Calculated properties

r2SCAN+rVV10 predicts that ZrHf2SeS5 [Cm] has a volume of 23 Å³ per atom. GFN1-xTB (tight binding) gives Al4GaNP4 [#44] (uniaxially strained by +1% along [001]) a volume of 20 Å³ per atom. PBEsol gives Ru4IrCo [P3m1] a volume of 13 Å³ per atom. vdW-DF3-opt1 predicts that PbS [Pm-3m] (at 6 GPa) has a volume of 22 Å³ per atom. Experiment gives PbS (Fm-3m) at ambient pressure a volume of 25.91 Å³/atom (150 K, diffraction). PBEsol gives Ga3NiPdPtZr3 [#189] a volume of 17 Å³ per atom. r2SCAN+rVV10 predicts that CuO4Sn3 [#99] (+1% biaxial strain parallel to (001)) has a volume of 16 Å³ per atom. HSE06+D3 predicts that PtSe8Sn2Zr [#10] (under 1 GPa pressure) has a volume of 25 Å³ per atom. HSE06 predicts that Ag2S [#63] (remark: doubtful: it relaxed to a cell whose proportions differ from the given one's by over 8%) has a volume of 22 Å³ per atom. Experimentally, Ag2S (P21/c) has a volume of 18.93 Å³/atom (diffraction). PET-OMAD-S (machine-learned potential) gives BeZn2SeTe2 [P3m1] a volume of 24 Å³ per atom. MS-PBEl predicts that LiS [P63/mmc] has a volume of 17 Å³ per atom. PBEsol predicts that Cu3Ni4W [#139] has a volume of 11 Å³ per atom. PET-OMat-S (machine-learned potential) predicts that Ga3SnSr2Zn4 [#115] has a volume of 22 Å³ per atom. PET-OMAD-S+D3(BJ) (machine-learned potential) gives C8H18N4O6 [#14] (under 2 GPa pressure) a volume of 7 Å³ per atom. As measured, C8H18N4O6 (P21/c) at ambient pressure has a volume of 9.10 Å³/atom (300 K, diffraction). PET-OMat-S (machine-learned potential) gives Y3FeInS7 [P63] a volume of 21 Å³ per atom. HSE06 gives Nb8Pb [#139] a volume of 19 Å³ per atom. r2SCAN+D3(BJ) predicts that At2ClLa [#160] (+2% biaxial strain parallel to (0001)) has a volume of 40 Å³ per atom.